formula & symmetry & case & measured & method & remark & result \\
\hline
Nb₂O₅ & C2/m & under +1.5% shear between [001] and [010] & - & PET-MAD-S 1.6+D3(BJ) (machine-learned potential) & doubtful: it relaxed to a cell whose proportions differ from the given one's by over 8% & E_strained − E_unstrained 0.227 meV atom⁻¹; shearing stress 0.260 GPa \\
K2TeCl4I2 & I4/mmm & - & - & DFT-LDA & - & harmonic mean of the directional hole effective masses 0.735 m_e \\
C16H12N8O2 & P-1 & - & - & rVV10 & - & volume per atom 9.5 Å^3/atom \\
Cs₂KInH₄ & Cm & - & - & WC & - & volume per atom 25.2 Å^3/atom \\
PtNi & R-3m & ferromagnetic (11-20) sheets with alternating magnetization & Ni0.5Pt0.5 (alloy, Fm-3m): ordered moment = 0.28 μB (for Ni, magnetic diffuse neutron scattering) & DFT (PBEsol) & - & mean density of states in a window of roughly ±0.4 eV centred on E_F 1.901 states/eV per atom; largest local magnetic moment (spin contribution) 0.323 μ_B; ΔE relative to the ferromagnetic (FM) start 52.33 meV per Ni atom \\
HgCd₃STe₃ & R3m & - & - & Stillinger-Weber (force field) & - & Voigt–Reuss–Hill shear modulus 21.29 GPa; E_VRH 55.41 GPa; C11 76.91 GPa; C12 32.27 GPa; C13 29.79 GPa; C33 81.28 GPa \\
C₇H₇ClO₄ & P-1 & under an applied pressure of 1 GPa & C7H7ClO4 (P-1) at ambient pressure: volume = 10.36 Å³/atom (120 K, diffraction) & HSE06+D3(BJ) & doubtful: the cell isn't fully relaxed & volume per atom 9.6 Å^3/atom \\
Ag₂TeBr₆ & R-3 & - & - & rev-vdW-DF2 & - & D_calc 5.209 g/cm^3; average nearest-neighbor distance 2.768 Å; length of lattice vector a 7.042 Å; unit cell dimension c 18.32 Å; Ag-site bond length averaged over the 3 nearest neighbours 2.809 Å \\
CdZr3S & Cmcm & - & - & MACE-MPA-0 (machine-learned potential) & - & volume per atom 21.1 Å^3/atom \\
Ni2In-type CaH₂ & - & relaxed from Cmcm & - & hybrid DFT (HSE06) & - & calculated band gap 1.52 eV \\
HgSnSe & P3m1 & - & - & RPA@r2SCAN & doubtful: it includes the strain energy of another functional's geometry & ΔH_f -0.19 eV/atom \\
MnCo3Al2 & Cmmm & at 8 GPa & - & TASK & - & calculated band gap 0.00 eV \\
Re₃FePdNi₃ & P4mm & lattice parameters set to Co₃FePdNi₃ values & - & DFT (PBEsol) & - & magnetization M 0.34 Bohr magnetons per atom \\
Pb₂SnZnS₄ & Pm & - & - & hybrid DFT (HSE06) & - & volume per atom 28.8 Å^3/atom \\
In2NBi & P3m1 & - & - & DFT (r2SCAN) & - & volume per atom 24.1 Å^3/atom \\
La₃GeN & Pm-3m & - & - & DFT (r2SCAN) & - & volume per atom 25.4 Å^3/atom \\